Calculated properties

Within HSE, Cu₂Ti₃Nb₂O₁₂ [P-1] (spin polarisation off) is found to have an average volume per atom of 12.2 A^3/atom.
Within r²SCAN, Hf₄CN₃ [Pm-3m] is found to have an average volume per atom of 11.8 A^3/atom.
Ca₃LaInO₄ [I4mm] was studied in r²SCAN, where its average volume per atom equals 16.2 A^3/atom.
Nb₅Be₂Si [I4/mcm] was studied in GGA-PBEsol, where its average volume per atom equals 14.7 A^3/atom.
Rb₂Si₄O₉ [P2₁/m] was studied in r²SCAN, where its average volume per atom equals 17.8 A^3/atom.
In₂VTe₄ [P-3m1] was studied in r2SCAN+rVV10, where its average volume per atom equals 33.0 A^3/atom.
Tm₃Ni₂TaO₉ [P2₁/c] was studied in r2SCAN+U, where its average volume per atom equals 11.2 A^3/atom.
Cs₂RbTa₃O₆(BO₃)₂ [Cm] was studied in PBE0, where its average volume per atom equals 13.7 A^3/atom.
AgGa₂Si₂As₅ [C2] was studied in r²SCAN, where its average volume per atom equals 22.4 A^3/atom.
Within r²SCAN, Li₅Be₂Si₂ [P-3m1] is found to have an average volume per atom of 12.3 A^3/atom.
YTiO₃ [Cc] was studied in r2SCAN+U, where its average volume per atom equals 12.8 A^3/atom. When YTiO3 (Pnma) is measured, the volume is 11.55 Å³/atom (293 K, diffraction).
BaMoF₈ [P422] was studied in r2SCAN+rVV10, where its average volume per atom equals 13.6 A^3/atom.
CdTe₃ [Im-3m] was studied in r2SCAN+rVV10, where its average volume per atom equals 29.7 A^3/atom.
Within r²SCAN, Ta₄MoReN₄ [Cmmm] is found to have an average volume per atom of 11.6 A^3/atom.
Zn₄Be₃Si₃O₁₃ [P-43n] was studied in r²SCAN, where its average volume per atom equals 10.8 A^3/atom.
Within r²SCAN, Al₂SeO₆ [P-31m] is found to have an average volume per atom of 8.5 A^3/atom.
Within r2SCAN+rVV10, CdTe₂ [Pnnm] is found to have an average volume per atom of 31.8 A^3/atom.
CaMnF₄ [I4₁/a] was studied in r²SCAN, where its average volume per atom equals 12.9 A^3/atom.
Sr₂Zr₇O₁₆ [P-1] was studied in r²SCAN, where its average volume per atom equals 12.7 A^3/atom.
Within GGA-PBEsol, Sb₂O(SO₄)₂ [C2] is found to have an average volume per atom of 14.1 A^3/atom. As measured, Sb2O(SO4)2 (P41212) has a volume of 14.23 Å³/atom (diffraction).
Y₄GaSe₃ [I4/mmm] was studied in r²SCAN, where its average volume per atom equals 24.5 A^3/atom.
ScMgRuSb [F-43m] was studied in r²SCAN, where its average volume per atom equals 17.5 A^3/atom.
Ca2Te7O16 [C2] was studied in HSE, where its average volume per atom equals 17.5 A^3/atom.
Within HSE, Mg₂₀SiAs₁₂ [Im-3] is found to have an average volume per atom of 21.2 A^3/atom.